| formula | space group | theory | remark | net magnetic moment [μB/atom] | measured |
|---|---|---|---|---|---|
| tetragonal Cr5B3 | No. 140 | HSE06 | - | 0.80 | - |
| tetragonal GdAg2 | No. 139 | PBE0 | in its own antiferromagnetic order | 0.00 | - |
| spinel manganous ferrite | - | revPBE+D3 | D3 may have made this false | 0.71 | saturation moment per atom = 0.714 μB (spinel, 0 K) |
| hexagonal VCo3 | No. 194 | vdW-DF-cx | - | 0.00 | - |
| tetragonal iron digermanide (FeGe2) | No. 140 | revTPSS | in its own antiferromagnetic order | 0.00 | - |
| orthorhombic GdPd | No. 63 | AM05 | in its own antiferromagnetic order | 0.00 | - |
| B20 iron monogermanide | No. 198 | revTPSS | - | 0.52 | saturation moment per atom = 0.5 μB (cubic B20) |
| rhombohedral cobalt titanium trioxide (CoTiO3) | No. 148 | rev-vdW-DF2 | in its own antiferromagnetic order | 0.00 | - |